Calculated properties

HSE06@PBE run on tetragonal Zn4GeSiO8 (I-4) finished: theoretical smallest direct gap = 4.333 eV
PBE+D2 run on cubic Rb2S finished: static εr = 5.4
PBEsol run on hexagonal NiSe (P63/mmc), at 3 gigapascals finished: a-axis length = 3.628 Å, unit-cell parameter c = 5.063 Å, crystallographic density Dx = 7.921 g/cm3, average nearest-neighbor distance ⟨dNN⟩ = 2.447 Å, ⟨dNN⟩ (Ni site, 8-fold coordination) = 2.468 Å [observed: NiSe (NiAs type (β), P63/mmc) at ambient pressure: a = 3.67, c = 5.34 Å (X-ray powder diffraction); NiSe (hexagonal, P63/mmc) at ambient pressure: density = 7.2 g/cm³ (298 K)]
PBEsol run on MoP (P-6m2), -3% biaxial strain in the (10-10) plane finished: DOS within ~0.2 eV of EF = 0.416 states/eV per atom, average Fermi velocity = 5.922 10⁵ m/s
PBEsol run on α-AlH3, (10-10) in-plane biaxial strain of -2.25% finished: unit-cell parameter c = 11.50 Å, crystallographic density Dx = 1.625 g/cm3, average nearest-neighbor distance ⟨dNN⟩ = 1.712 Å, minimum first-shell distance around Al = 1.709 Å, distance from aluminum to the furthest atom in its first coordination sphere = 1.721 Å, ε⊥ (normal to the (10-10) plane) = 0.595 % [observed: unstrained AlH3 (hexagonal, R-3c): c = 11.81 Å; unstrained AlH3 (α, R-3c): density = 1.477 g/cm³]
r2SCAN run on rhombohedral ZnIn5 (R32), (0001) in-plane biaxial strain of -0.5% finished: DOS within ~0.2 eV of EF = 0.426 states/eV per atom, average in-plane stress (σxx + σyy)/2 (tensile > 0) = -0.314 GPa
PET-OMAD-S (machine-learned potential) run on Ti8Al4CN3 (P2/m), +1% biaxial strain in the (001) plane finished: E(ε) − E(0) = 2.390 meV atom⁻¹, average in-plane stress (σxx + σyy)/2 (tensile > 0) = 2.897 GPa
r2SCAN+rVV10 run on orthorhombic AlB7As8 (Fmm2) (remark: doubtful) finished: orientationally averaged effective hole mass (harmonic average) = 0.430 m₀
PBE run on tetragonal BiSi2NbO8 (I-4m2), uniaxially strained by +0.75% along [001] finished: average transverse strain = -0.239 %
PBE run on tetragonal BaAl2SnO6 (P4/mmm) finished: crystallographic density Dx = 6.058 g/cm3, average nearest-neighbor distance ⟨dNN⟩ = 2.035 Å, a-axis length = 3.855 Å, unit-cell parameter c = 7.487 Å, ⟨dNN⟩ (Sn site, 12-fold coordination) = 2.596 Å
PBEsol run on cubic Laves phase LaAl2 (Fd-3m) finished: mean atomic volume = 21.8 A^3/atom
PET-OMAD-S (machine-learned potential) run on tetragonal Sr2TiSnO6 (P4/mmm), at 6 gigapascals (remark: without LO-TO splitting) finished: maximum zone-center phonon frequency (no LO-TO splitting) = 837 1/cm
PET-OMAD-S (machine-learned potential) run on hexagonal Ti3Bi (P63/mmc), (0001) in-plane biaxial strain of -1% finished: mean atomic volume = 17.8 A^3/atom
PBE run on Pb2ZrHfO6 (P4/mmm) finished: crystallographic density Dx = 8.900 g/cm3, average nearest-neighbor distance ⟨dNN⟩ = 2.257 Å, a-axis length = 5.905 Å, unit-cell parameter c = 4.174 Å, ⟨dNN⟩ (Hf site, 6-fold coordination) = 2.083 Å
SevenNet-l3i5 (machine-learned potential) run on RuNi2Cd (Fm-3m) finished: stiffness matrix element C11 = 162.3 GPa, stiffness matrix element C12 = 164.3 GPa, stiffness matrix element C44 = 52.95 GPa
TPSS run on body-centered cubic Sr finished: mean atomic volume = 53.7 A^3/atom [observed: Sr (Fm-3m): volume = 56.32 Å³/atom (diffraction)]